DFT results

[MACE-MPA-0 (machine-learned potential)] B2 IrAl in Pm-3m: cell volume per atom = 13.6 Å³/atom
[r2SCAN meta-GGA] LaAlTeSe in P1, periodic 2/2 multilayer: cell volume per atom = 27.4 Å³/atom
[DFT-LDA] ordered Si0.5Ge0.5S2 in P-3m1, periodic 1/1 multilayer: cell volume per atom = 18.0 Å³/atom
[CHGNet 0.3.0 (machine-learned potential)] MgAlB4 in P6/mmm, periodic 1/1 multilayer: cell volume per atom = 9.1 Å³/atom
[DFT (PBEsol)] anatase-type zirconia: cell volume per atom = 14.2 Å³/atom; vs lab value: ZrO2 (P21/c): volume = 11.74 Å³/atom (diffraction)
[PET-OMat-S (machine-learned potential)] FeCoSi in Pnma: cell volume per atom = 11.3 Å³/atom
[HSE06 hybrid DFT] In3P2As in I-4m2: cell volume per atom = 26.6 Å³/atom
[r2SCAN meta-GGA] TiCuAu in P6/mmm, periodic 1/1 multilayer: cell volume per atom = 15.3 Å³/atom
[DFT-LDA] Pd2AlGa in P4/mmm, 3 + 3 superlattice: cell volume per atom = 13.9 Å³/atom
[SevenNet-0 (machine-learned potential)] VCoIrSi3 in R3m, 1 + 1 superlattice (remark: doubtful: it relaxed to a cell whose proportions differ from the given one's by over 8%): cell volume per atom = 14.4 Å³/atom
[DFT (PBEsol)] TaAu4Ag in P4/mmm: cell volume per atom = 16.9 Å³/atom
[r2SCAN meta-GGA] Pt2B in P4/mmm: cell volume per atom = 13.0 Å³/atom